Calculated properties

Within HSE06@PBE, tetragonal cesium lead iodide CsPb2I5 (space group I4/mcm, tetragonal) is found to have a calculated band gap of 2.6 eV.
monoclinic AsPN2Br4 (space group Cm, monoclinic) was studied in PET-MAD-S 1.6+D3(BJ) (machine-learned potential) (remark: without LO-TO splitting), where its highest optical phonon frequency at Γ equals 1103 cm⁻¹.
rhombohedral CdZn3S3Se (space group R3m, rhombohedral) (uniaxially strained by -1.5% along [0001]) was studied in HSE06@PBE, where its calculated band gap equals 2.5 eV.
Within MACE-MPA-0 (machine-learned potential), monoclinic intermetallic Fe3CoNi8 (space group P2/m, monoclinic) ((010)-plane biaxial strain: +3%) is found to have a cell volume per atom of 11 Å³/atom.
A sheet of BN was studied in DFT-PBE, where its CBM depth below vacuum equals 1.2 eV.
trigonal Ge5Si3 (space group P3m1, trigonal) (under 4 GPa) was studied in Tersoff (force field) (remark: without LO-TO splitting), where its highest optical phonon frequency at Γ equals 529 cm⁻¹.
orthorhombic Ga3PAs2 (space group Imm2, orthorhombic) was studied in DFT (LDA), where its vL (polycrystal) equals 5.344 km/s, its speed of sound (shear waves, polycrystal) equals 3.122 km/s and its Debye characteristic temperature from elastic data equals 371.7 K.
Within PBE+U, monoclinic sodium manganese dioxide (space group P2/c, monoclinic) is found to have a maximum site-projected spin moment of 3.781 μB. In the lab, NaMnO2 (C2/m) shows an ordered moment of 2.92 μB (for Mn).
CsCl-type CsBr (space group Pm-3m) (on the lattice of CsCl) was studied in DFT-r2SCAN, where its calculated band gap equals 5.2 eV. When unstrained CsBr (Pm-3m) is measured, the band gap is 7.3 eV.
Within WC, tetragonal MgScTe2I (space group I-4m2, tetragonal) is found to have a calculated band gap of 0.8 eV.
Within DFT-PBEsol, cubic cadmium zinc gallium oxide CdZnGa4O8 (space group F-43m, cubic) is found to have a bulk modulus K of 178 GPa.
orthorhombic niobium titanium oxide Nb3TiO8 (space group Cmmm, orthorhombic) was studied in MACE-MPA-0 (machine-learned potential), where its E_form equals -2.7 eV/atom.